DFT results

[PBE0] tetragonal ordered In0.2Sc0.8N (space group I4/m), -0.75% biaxial strain in the (001) plane: calculated smallest direct gap = 3.193 eV
[GLLB-SC] monoclinic SnBi4S7 (space group Cm), -4.5% uniaxial strain along [100]: calculated smallest direct gap = 0.987 eV
[r²SCAN0] rhombohedral ordered In0.5Ga0.5S0.5Se0.5 (space group R3m), +1.6% biaxial strain in the (0001) plane, other dimensions held: calculated smallest direct gap = 2.166 eV
[PBEsol+U] MgAu2SiS4 (space group I-42m): calculated smallest direct gap = 0.507 eV
[mBJ] monoclinic MgHg2S3 (space group Cc), +1.2% uniaxial strain along [010]: calculated smallest direct gap = 1.733 eV
[DD-RSH-CAM] triclinic InTeF (space group P-1): calculated smallest direct gap = 1.859 eV
[HSE06] Cs6OSe2 (space group P-3m1): calculated smallest direct gap = 2.846 eV, direction-averaged hole mass m_h (harmonic mean) = 1.213 m_0
[RS-DDH] hexagonal Mg2Lu2O5 (space group P6_3/mmc): calculated smallest direct gap = 5.226 eV, median energy of optical excitations = 12.09 eV
[HSE03] fluorite CaF2, +1.5% biaxial strain in the (110) plane: calculated smallest direct gap = 9.177 eV, direction-averaged hole mass m_h (harmonic mean) = 1.946 m_0 [measured: unstrained CaF2 (Fm-3m): smallest direct gap 12.1 eV (far-UV reflectance)]
[LDA] tetragonal Cs2SCl4Br2 (space group I4/mmm): calculated smallest direct gap = 1.925 eV
[GW (G₀W₀@HSE06)] cubic CrAl (space group Fd-3m), +3% biaxial strain in the (110) plane, other dimensions held: calculated smallest direct gap = 1.236 eV
[AM05] tetragonal CaC2 (space group I4/mmm), +3% biaxial strain in the (001) plane: calculated smallest direct gap = 2.397 eV